Calculated properties

Sr₂SF₂ [P3̄m1] by PBE0 -> volume 20.7 Å³/atom
Sc₃ReOs₂Ge₂B [Amm2] by r²SCAN -> volume 15.0 Å³/atom
CuZn₂AlSe₄ [I4̄2m] by r²SCAN -> volume 22.2 Å³/atom
PdF2-type NiF2 [Pa-3] by r²SCAN -> volume 10.1 Å³/atom [observed: NiF2 (P42/mnm): volume 11.11 Å³/atom (diffraction)]
ZrSn2O6 [Pnnm] by r²SCAN -> volume 12.4 Å³/atom
CsCuTe₂S₂ [P2₁2₁2₁] by r²SCAN -> volume 32.2 Å³/atom
Os2TiSi [Fm-3m] by r²SCAN -> volume 13.5 Å³/atom
rutile-type tantalum(IV) oxide by r²SCAN -> volume 11.7 Å³/atom [observed: TaO2 (I41/a): volume 11.31 Å³/atom (diffraction)]